{"formula": "Ag2ZnGeTe4", "sg": "I-4", "case": "vanadium atom occupying a Ge lattice site, 1 in 4", "xc": "r2SCAN meta-GGA", "ΔE_sub [eV]": -0.24}
{"formula": "Zr3IrRhAuZn3", "sg": "P3", "case": "Cd atom occupying a Zn lattice site, 1 in 9", "xc": "DFT-LDA", "DOS within ~0.4 eV of EF [states/eV per atom]": 0.609}
{"formula": "HfSnS3Se", "sg": "P-1", "case": "Br atom occupying a Se lattice site, 1 in 4", "xc": "SevenNet-l3i5+D3(BJ) (machine-learned potential)", "ΔE_sub [eV]": -0.70}
{"formula": "yttrium zirconate(010) surface", "sg": "C2/m", "case": "4.7 Å film", "xc": "HSE06 hybrid DFT", "calculated band gap [eV]": 4.58}
{"formula": "CaZn4Si3", "sg": "P4/mmm", "case": "neutral Si self-interstitial, 32-atom cell, from the pure elements", "xc": "PBEsol+D3(BJ)", "remark": "doubtful: it includes the strain energy of another functional's geometry", "energy of formation [eV]": 1.69}
{"formula": "ilmenite NiTiO3", "sg": "R-3", "experimental value": "ordered moment 2.3 μB (for Ni, neutron diffraction)", "xc": "r2SCAN+rVV10", "largest single-site spin moment (m_max) [μ_B]": 1.630}
{"formula": "PtAuCuIn(100) surface", "sg": "I-4m2", "case": "9.9 Å film", "xc": "r2SCAN+SOC", "surface energy [J m-2]": 1.32}
{"formula": "In4AlP2Sb3(010) surface", "sg": "Cm", "case": "8.7 Å film", "xc": "HSE06 hybrid DFT", "calculated Eg (direct) [eV]": 1.566}
{"formula": "Mn2Fe2Ni3", "sg": "Imm2", "xc": "r2SCAN meta-GGA", "DOS within ~0.4 eV of EF [states/eV per atom]": 0.721, "DOS spin polarization near EF [%]": -55.17, "largest single-site spin moment (m_max) [μ_B]": 3.611}
{"formula": "Zr2Fe3Si(10-10) surface", "sg": "P63/mmc", "case": "8.5 Å film", "xc": "HSE06 hybrid DFT", "remark": "doubtful: it includes the strain energy of another functional's geometry", "surface energy [J m-2]": 2.11}
{"formula": "fergusonite-type yttrium vanadate", "case": "Na atom occupying an Y lattice site, 1 in 4", "experimental value": "undoped YVO4 (zircon, I41/amd): band gap 3.8 eV (single crystal, optical absorption and reflectance)", "xc": "r2SCAN meta-GGA", "remark": "doubtful", "calculated widest DOS gap near the Fermi level EF [eV]": 3.263}
{"formula": "YMnAlS4", "sg": "Imma", "xc": "DFT-LDA", "remark": "not the ground state", "DOS within ~0.4 eV of EF [states/eV per atom]": 0.207, "DOS spin polarization near EF [%]": 47.17, "largest single-site spin moment (m_max) [μ_B]": 4.287}
{"formula": "La2ScPt4Ga3", "sg": "P-4m2", "case": "neutral C at an interstitial site, 30-atom cell", "xc": "HISS", "DOS within ~0.4 eV of EF [states/eV per atom]": 0.434}
{"formula": "Cu2SiS3", "sg": "Fdd2", "case": "I substituting for S (site 3 of 3), 1 in 12", "xc": "WC", "remark": "doubtful: it includes the strain energy of another functional's geometry", "ΔE_sub [eV]": 2.06}
{"formula": "copper indium disulfide(010) surface", "sg": "Pna21", "case": "11.6 Å film", "experimental value": "CuInS2 (chalcopyrite, I-42d): electron affinity 4.04 eV", "xc": "r2SCAN meta-GGA", "EA [eV]": 4.34}
{"formula": "HfZrTa2Se8", "sg": "Cm", "case": "I atom occupying a Se lattice site (site 6 of 8), 1 in 16", "xc": "PET-MAD-S 1.6 (machine-learned potential)", "remark": "doubtful: it includes the strain energy of another functional's geometry", "ΔE_sub [eV]": 0.32}
{"formula": "Cs2NbCl4I2(100) surface", "sg": "I4/mmm", "case": "15.4 Å film", "xc": "r2SCAN+SOC", "remark": "doubtful: it includes the strain energy of another functional's geometry", "surface energy [J m-2]": 0.10}
{"formula": "Ba2CrO3F", "sg": "P4/nmm", "xc": "LDA+U", "calculated widest DOS gap near the Fermi level EF [eV]": 1.288, "calculated ε(lowest unoccupied) − ε(highest occupied) [eV]": 1.288}
{"formula": "La6AlBi", "sg": "P4/mmm", "case": "neutral La-site vacancy (next to 2 Al, 2 Bi and 8 La), 32-atom cell, from the pure elements", "xc": "PET-OMat-S (machine-learned potential)", "energy of formation [eV]": 0.77}
{"formula": "Au2Sn2Sb", "sg": "Cmc21", "case": "Pb atom occupying a Sn lattice site (next to 3 Au and 1 Sb), 1 in 12", "xc": "HSE06 hybrid DFT", "DOS within ~0.4 eV of EF [states/eV per atom]": 0.342}
{"formula": "Ca2ZnGa6", "sg": "C2/m", "case": "neutral Ga-on-Zn antisite, 36-atom cell", "xc": "HSE06 hybrid DFT", "DOS within ~0.4 eV of EF [states/eV per atom]": 0.281}
{"formula": "SrMgAg5", "sg": "I-4m2", "case": "neutral H at an interstitial site, 28-atom cell, from the pure elements", "xc": "SevenNet-l3i5 (machine-learned potential)", "energy of formation [eV]": 0.32}
{"formula": "RhCu4Zn5", "sg": "P4/mmm", "xc": "OFR2", "remark": "doubtful: it includes the strain energy of another functional's geometry", "formation energy [eV atom⁻¹]": -0.16}
{"formula": "NiAu2", "case": "(001) film, about 13 Å thick, with Cu for the outermost Au", "xc": "DFT-LDA", "E_vac − EF [eV]": 4.86}